First-principles data

compound, symmetry, experiment, functional, result
ErAgPb, P6̄2m, -, r²SCAN, states at the Fermi level 0.13 per eV per atom
ScTiNi₄, F4̄3m, -, r²SCAN, reflectance (450 nm) 56 %; reflectance (550 nm) 61 %; reflectance (633 nm) 75 %; reflectance (650 nm) 75 %
Pb₂SnGeS₅, Cmc2₁, -, r2SCAN+rVV10, states at the Fermi level per eV per atom of its element (S 3p) 0.039
CsAgBr₂, Cmcm, -, r2SCAN+SOC, valence spin splitting 0.00 meV; valence spin splitting coefficient α 0.00 eV Å; conduction spin splitting 0.00 meV; conduction spin splitting coefficient α 0.00 eV Å
LiZr3Ir4, I4/mmm, -, r²SCAN, states at the Fermi level per eV per atom of its element (Zr 4d) 0.37; states at the Fermi level per eV per atom of its element (Ir 5d) 0.25
C₆H₆BBrO₂, P1̄, -, r2SCAN+rVV10, elastic constant (C24) -13.8 GPa; elastic constant (C25) 2.0 GPa; elastic constant (C26) -0.6 GPa; elastic constant (C34) -3.4 GPa; elastic constant (C35) 1.4 GPa; elastic constant (C36) -1.2 GPa
VCoNiGa, I4̄m2, -, r²SCAN, mean Bader charge (V) 1.04 e; mean Bader charge (Co) -0.45 e; mean Bader charge (Ni) -0.64 e; mean Bader charge (Ga) 0.06 e
Sc₄SbP₂, Cmcm, -, r²SCAN, mean interband ε2 from 800 to 2500 nm 14
Sc₄SnGeC, Cmcm, -, r²SCAN, colour CIELAB (L*) 75; colour CIELAB (a*) 0.00; colour CIELAB (b*) 6; colour CIELAB (C*) 6
Rb₂Mn(HPO₄)(H₂PO₄)F₂, P2₁, -, r2SCAN+U, "electrons per atom (filled shells, P 3p) 1.1; band centre from the valence band top (filled shells, P 3p) -5.89 eV; electrons per atom (filled shells, O 2p) 5.1; band centre from the valence band top (filled shells, O 2p) -3.62 eV; electrons per atom (filled shells, F 2p) 5.7; band centre from the valence band top (filled shells, F 2p) -3.46 eV"
MgAg₂Au₆, C2/m, -, r²SCAN, mean interband ε2 from 800 to 2500 nm 23
ScZrRu, C2/m, -, r²SCAN, colour CIELAB (L*) 78; colour CIELAB (a*) 1; colour CIELAB (b*) 0.00; colour CIELAB (C*) 1
LaCu2Al4, Pnma, -, r²SCAN, states at the Fermi level 0.27 per eV per atom
C₂H₂₄Co₂N₂₂O₈, P1̄, -, HSE, computed least direct gap 3.54 eV; computed band gap with spin-orbit coupling 3.54 eV
LaTb3Cr4O12, Pm, -, r2SCAN+U, volume 11 Å³ per atom
C₁₂H₁₆OSe₂, P1̄, -, r2SCAN+rVV10, volume 9 Å³ per atom
PtSi, I4/mcm, PtSi (Pnma): formation enthalpy -120 kJ/mol (298.15 K), r²SCAN, formation energy -0.6 eV per atom
NiMn₂Te₄, C2/m, -, HSE, computed band gap 0.0 eV
Ca₂Au₃Zn₄Sn, P4̄m2, -, r²SCAN, absorption of a small sphere in water (400 to 700 nm) 22 μm²/μm³; absorption of a small sphere in water (700 to 1350 nm) 4.1 μm²/μm³
SrNiGa, P4/nmm, -, r²SCAN, colour CIELAB (L*) 75; colour CIELAB (a*) 0.00; colour CIELAB (b*) 2; colour CIELAB (C*) 2
LiNpNSe, R-3m, -, r²SCAN, nearest neighbours (Np–N) 2.29 Å; nearest neighbours (Li–Se) 2.43 Å
Y₃SeS₂, Immm, -, r²SCAN, interband ε2 (3 eV) 1.3; interband ε2 (5 eV) 3.7
Co₂Ta₁₁Se₈, Pnnm, -, r²SCAN, shear modulus 46.8 GPa; Young's modulus 119 GPa; Poisson ratio 0.27; density 11.2 g/cm³; hydrostatic bulk modulus 84.8 GPa; universal anisotropy index 0.29
Fr₃NpF₆, C2/m, -, r2SCAN shifted to the HSE06 gap, computed onset above band gap 2.39 eV; onset of direct absorption at 10 per μm 8.56 eV; direct absorption at 589 nm 0.14 per μm; efficiency of an ideal solar cell 0.5 μm thick by direct absorption 3.4 %